Calculations on VPt3 in #69 with PBEsol+SOC yield a net magnetization of 0.14 μB per atom. In the lab, VPt3 (Cu3Au type, Pm-3m) shows a saturation moment per atom of 0.0253 μB (atomically ordered). Calculations on TiTa4Mo in C2/m with GAM yield an electronic density of states near the Fermi level (within about 0.2 eV) of 1.259 states/eV per atom. With r²SCANh, we obtain for KInSe2 in #119 a computed minimum direct band gap of 2.123 eV. In the lab, KInSe2 (C2/c) shows a band gap of 2.71 eV (film, UV/visible spectroscopy). With LDA, we obtain for Ca2SnTe3 in Immm a K_0 of 46 GPa.